Calculated properties

PBEsol+DMFT at 600 K with a fixed double counting predicts that B2 FeCo (double counting: fixed, bands: pbesol, kelvin: 600) has a magnetic-ion character at the poorer band edge in DMFT, set to 0 if gapless or if a wide band determines the gap of 0.00 % and an average long-lived magnetic moment of the Fe atoms from DMFT of 2.40 Bohr magnetons.
r²SCAN gives Ba6ZrO8 [Fm-3m] a cell volume per atom of 20.9 Å³ per atom.
r2SCAN+U gives CrTiO4 [I41md] a shear modulus G of 115 GPa and an elastic modulus (E) of 297 GPa.
r²SCAN predicts that Co6 Ge6 Ti1 [P6/mmm, No. 191] (remark: the magnetic order is undecided) has a largest atomic magnetic moment of 0.57 Bohr magnetons, a volume magnetization μ0M of 0.00 T, an abs(P(EF)) of 0.00 % and an energy gain of the FM state over the most stable alternative spin configuration of -2 meV per magnetic atom.
r2SCAN+U gives Mn5 O24 P6 Ti1 [P21, No. 4] a cell volume per atom of 11.7 Å³ per atom.
r2SCAN+rVV10 predicts that gallium monosulfide [R-3m, No. 166] has a cell volume per atom of 21.6 Å³ per atom. Experiment gives GaS (P63/mmc) a volume of 21.57 Å³/atom (diffraction).
r2SCAN+rVV10 gives BiInO2 [R-3m] a net magnetization of 0.00 Bohr magnetons per atom.
r²SCAN gives NdPtIn [P-62m] (remark: 4f moments left out) a net magnetization of 0.00 Bohr magnetons per atom.